In experiments on YMg (Pm-3m), the volume is 27.20 Å³/atom (diffraction). With B3LYP, we obtain for B2 YMg a volume of 28 Å³/atom.
When LaCuOS (P4/nmm) is measured, the volume is 17.00 Å³/atom (diffraction). Calculations on tetragonal LaCuOS (lanthanum copper oxysulfide) [P4/nmm] with r²SCAN+D3 yield a volume of 17 Å³/atom.
Measurements on BaCO3 (Pnma) find a = 6.434, b = 5.315, c = 8.904 Å (diffraction, on the paper's own axes). Calculations on orthorhombic barium carbonate [Pnma] with BEEF-vdW yield a lattice constant a of 6.636 Å, a lattice constant b of 5.388 Å and a lattice constant c of 8.978 Å.
Experimentally, Ni3V2O8 (Cmce) has a band gap of 2.29 eV (Kagome staircase, single crystal, 300 K, optical absorption). Calculations on orthorhombic Ni3V2O8 (nickel orthovanadate) [Cmce] with PBE0 yield a calculated band gap of 4.8 eV.